{"compound": "T′-type La3Ni2O6", "system": "under biaxial strain of -1.2% in the (001) plane", "method": "r2SCAN", "atomic volume [Å^3/atom]": 13.5, "experiment": "unstrained La3Ni2O6 (I4/mmm): volume 13.83 Å³/atom (298 K, diffraction)"}
{"compound": "rhombohedral Sr2RhAl", "space_group": "R3m, No. 160", "method": "MACE-MPA-0 (machine-learned potential)", "atomic volume [Å^3/atom]": 33.2}